DFT results

intermetallic Co₃Sn₂AgIn₂ (R3m); DFT (PBEsol); mean atomic volume 16.3 Å³ per atom
ordered SbGaS₀.₅Se₂.₅ (Cm), uniaxial strain ε = +1.5% along [001]; r²SCAN+D3(BJ); mean atomic volume 24.5 Å³ per atom
intermetallic TaMo₃ (Immm), uniaxial strain ε = +1% along [001]; DFT (PBEsol); mean atomic volume 15.9 Å³ per atom
intermetallic LiNi₅ (P6̄2m); MACE-MPA-0 (machine-learned potential); mean atomic volume 11.0 Å³ per atom
ordered Ta₀.₅Nb₁.₅CoSi₂ (Cm); PET-OMat-S (machine-learned potential); mean atomic volume 14.3 Å³ per atom
Cs4RbKBi2 (P-6m2); DFT (PBEsol); mean atomic volume 52.2 Å³ per atom
In₂Mg₂Se₃Te₂ (P3̄m1); BEEF-vdW; mean atomic volume 30.5 Å³ per atom
ordered Sn₀.₅Ge₀.₅Se (R3̄m), uniaxial strain ε = +2% along [112̄0]; r2SCAN meta-GGA; mean atomic volume 24.8 Å³ per atom
lithium boride (LiB) (P6₃/mmc); MACE-MPA-0 (machine-learned potential); mean atomic volume 10.8 Å³ per atom
titanium cobalt nickel silicide (Ti₂CoNi₂Si₄) (P3̄m1); DFT (PBEsol); mean atomic volume 13.6 Å³ per atom
Na₂O₄Se (Cmcm); PET-OMat-S (machine-learned potential); mean atomic volume 14.6 Å³ per atom [measured: Na2O4Se (Fddd): volume = 13.94 Å³/atom (diffraction)]
zinc tin mercury sulfide (Zn₃SnHg₂S₆) (P1); HSE06 hybrid DFT; mean atomic volume 23.7 Å³ per atom